Simulation summary

Q: What does DFT (PBEsol) give for orthorhombic ordered Sc0.6Al0.2In0.2N [No. 44]?
A: The cell volume per atom is 11.0 Å³ per atom.

Q: What does DFT (PBE) give for the (001) surface of B1 MgS (7.8 Å slab)?
A: The E_vac − E_CBM is 2.76 eV.

Task: estimate the LAK result for the (11-20) surface of trigonal GaAlNP [No. 156] (3.5 Å slab).
Answer: E_vac − E_CBM 2.89 eV

Task: estimate the DFT (PBEsol) result for neutral antisite Cu on the Se sublattice in tetragonal zirconium copper selenide (Zr2CuSe4) [No. 141] (28-atom simulation cell, with respect to the elemental phases).
Answer: E_f 3.86 eV

Task: estimate the DFT (PBE) result for O incorporated on the N sublattice (site 1 of 2) in β-Si3N4 [No. 176] (on 1 of 16 sublattice sites).
Answer: a 7.673 Å, lattice parameter c 2.948 Å, average bond length at the dopant site (3 nearest neighbors) 1.824 Å and relative change in mean atomic volume 1.106 %

Q: What does HSE06@PBE give for the (11-20) surface of rhombohedral PbSnSSe [No. 160] (12.8 Å slab)?
A: The ionization potential is 4.84 eV.

Q: What does PBE+D3(BJ) give for a nanosheet of 6R-PbI2 [No. 166] (1 ML)?
A: The hole effective mass (harmonic mean over directions) is 1.139 m_e.

Task: estimate the DFT (PBEsol) result for the (11-20) surface of rhombohedral WSiC2 [No. 160] (9.3 Å slab).
Answer: workfunction 4.79 eV

Q: What does DFT (PBEsol) give for Sn incorporated on the Sb sublattice in rhombohedral SbFeO3 [No. 161] (on 1 of 6 sublattice sites)?
A: The a is 5.477 Å, the lattice parameter c is 13.68 Å, the average bond length at the dopant site (3 nearest neighbors) is 2.131 Å and the relative change in mean atomic volume is -2.606 %.

Task: estimate the DFT (PBEsol) result for the (100) surface of orthorhombic lanthanum telluride (LaTe2) [No. 28] (11.3 Å slab).
Answer: surface energy σ 0.73 J m-2

Task: estimate the MACE-MPA-0+D3(BJ) (machine-learned potential) result for alpha-TiNBr [Pmmn].
Answer: cell volume per atom 18.0 Å³ per atom
Experimentally, it has a volume of 18.26 Å³/atom (diffraction).

Q: What does DFT (PBEsol) give for a neutral O vacancy (site 4 of 5) in monoclinic Sc2TiSiO7 [No. 8] (33-atom simulation cell, with respect to the elemental phases) (remark: doubtful: it includes the strain energy of another functional's geometry)?
A: The E_f is 6.19 eV.

Task: estimate the DFT (PBEsol) result for tetragonal ordered In0.5Al0.5Sb [No. 115] (ε_biaxial = -2.25%, strain plane (001)).
Answer: computed largest Eg near the Fermi energy 0.525 eV and computed HOMO-LUMO energy gap ΔEHL 0.525 eV

Q: What does SevenNet-0+D3(BJ) (machine-learned potential) give for the (001) surface of orthorhombic magnesium zinc oxide (Mg2ZnO3) [No. 71] (13.6 Å slab)?
A: The surface energy σ is 2.50 J m-2.

Task: estimate the PBE+D3(BJ) result for I incorporated on the Se sublattice in trigonal ordered In0.25Ga0.75Se0.25S0.75 [No. 156] (on 1 of 4 sublattice sites).
Answer: a 3.730 Å, lattice parameter c 15.94 Å, average bond length at the dopant site (3 nearest neighbors) 2.813 Å and relative change in mean atomic volume 1.882 %

Task: estimate the DFT (PBEsol) result for a neutral O vacancy (site 1 of 2) in YSi2TaO8 [I-4] (24-atom cell, from the pure elements).
Answer: E_f 5.63 eV

Task: estimate the DFT (r2SCAN) result for trigonal Nb2WCN2 [No. 156].
Answer: density of states N(E) averaged over approximately EF ± 0.4 eV 0.150 states/eV per atom

Task: estimate the DFT (LDA) result for the (110) surface of tetragonal sodium silver chloride (NaAgCl2) [No. 123] (5.5 Å slab).
Answer: ionization potential 5.59 eV

Task: estimate the LDA (VWN) result for rhombohedral ordered In0.8Ga0.2Te [No. 166].
Answer: density of states N(E) averaged over approximately EF ± 0.4 eV 0.458 states/eV per atom

Q: What does PBE+D3(BJ) give for the (11-20) surface of CuPt-type GaAs0.5Sb0.5 (6.4 Å slab)?
A: The ionization potential is 4.79 eV.

Q: What does DFT (PBEsol) give for a neutral Si vacancy (site 3 of 4) in monoclinic ordered Si0.5Ge0.375Sn0.125 [No. 6] (+0.75% biaxial strain in the (100) plane of the ordered structure, 32-atom supercell) (remark: doubtful)?
A: The total spin magnetic moment of the cell is 0.342 μB and the maximum local spin moment is 0.055 μB.

Q: What does DFT (LDA) give for InGa2Al2As5 [Imm2] (remark: without LO-TO splitting)?
A: The top zone-centre optical mode is 380 cm-1.

Q: What does PET-OMat-S (machine-learned potential) give for trigonal scandium vanadium nitride (Sc2VN3) [No. 164]?
A: The compression modulus is 216 GPa.

Q: What does DFT (r2SCAN) give for the (001) surface of B1 InN (4.7 Å slab) (remark: doubtful)?
A: The workfunction is 4.30 eV.

Q: What does DFT (PBE) give for the (010) surface of Ga2InP2As [Imm2] (6.0 Å film)?
A: The workfunction is 5.09 eV.

Task: estimate the hybrid DFT (HSE06) result for a nanosheet of ordered HfSe1.5S0.5.
Answer: ionization potential 6.24 eV

Q: What does DFT (PBE) give for a neutral Fe vacancy in cubic iron aluminum oxide (FeAl2O4) [No. 227] (periodic cell with 28 atoms)?
A: The total spin magnetic moment of the cell is 4.257 μB and the maximum local spin moment is 3.858 μB.

Task: estimate the PBE+U result for Nb incorporated on the Te sublattice in trirutile Fe2TeO6 (on 1 of 4 sublattice sites) (remark: not the ground state).
Answer: density of states N(E) averaged over approximately EF ± 0.4 eV 0.160 states/eV per atom, spin polarisation near the Fermi level 66.46 %, total spin magnetic moment of the cell 38.99 μB and maximum local spin moment 4.148 μB

Q: What does DFT (PBE) give for Co substituting for Ru in Bi2RuFeO6 [R3] (1 in 4) (remark: not the ground state)?
A: The a is 5.652 Å, the lattice parameter c is 14.01 Å, the average bond length at the dopant site (6 nearest neighbors) is 2.131 Å and the relative change in mean atomic volume is 0.689 %.

Q: What does HSE06@PBE give for the (100) surface of orthorhombic ordered Cd0.8Zn0.2Te [No. 44] (4.6 Å slab)?
A: The computed E_gap is 2.69 eV.
Measurements on Cd0.8Zn0.2Te (alloy, F-43m) find an optical gap of 1.57 eV (300 K, transmission cut-on energy, optical transmission).

Task: estimate the DFT (r2SCAN) result for Sn incorporated on the Bi sublattice in a sheet of BiSbSeTe2 (on 1 of 4 sublattice sites).
Answer: workfunction 4.95 eV

Q: What does DFT (r2SCAN) give for the (110) surface of tetragonal titanium ruthenium oxide (TiRuO4) [No. 109] (6.9 Å slab)?
A: The density of states N(E) averaged over approximately EF ± 0.2 eV is 0.741 states/eV per atom.